DFT results

- FeSbAs (Pmn21), (001) plane strained biaxially by +1%, remaining dimensions unchanged: GGA-PBE lowest optical phonon at the zone centre (negative if imaginary) 88.30 cm⁻¹
- PbGe (R-3m): LDA (VWN) density of states within about 0.2 eV of the Fermi level 0.572 states/eV per atom, mean Fermi velocity 7.256 10⁵ m/s
- HfRh3 (Pm-3m), at 10 GPa: GGA-PBE density of states within about 0.2 eV of the Fermi level 0.803 states/eV per atom, mean Fermi velocity 4.641 10⁵ m/s
- ordered SnS1.5Se0.5 (Ima2), (001)-plane biaxial strain: -0.5%: HSE06@PBE calculated smallest direct gap 1.497 eV
- ordered Mg0.4Zn0.6O (Imm2): mBJ calculated smallest direct gap 3.216 eV; vs expt.: Mg0.4Zn0.6O (alloy, wurtzite, P63mc): optical gap = 4.35 eV (film, 298 K, direct-gap plot, excitonic edge, barrier layer, optical transmittance)
- KYS2 (R-3m): PET-MAD-S 1.6+D3(BJ) (machine-learned potential) volume 25.4 Å³ per atom; vs expt.: volume = 25.54 Å³/atom (293 K, diffraction)
- PdAg (P-6m2), same cell size and shape as AuAg: r²SCAN density of states at the Fermi level 0.523 states/eV per atom, mean Fermi velocity 5.904 10⁵ m/s
- ordered In0.5Al0.5N (P3m1): rSCAN calculated band gap 1.41 eV; vs expt.: In0.5Al0.5N (alloy, wurtzite, P63mc): optical gap = 2.56 eV (film, sputtered on sapphire, degenerate n-type 10^20-10^21 cm-3, Burstein-Moss shifted)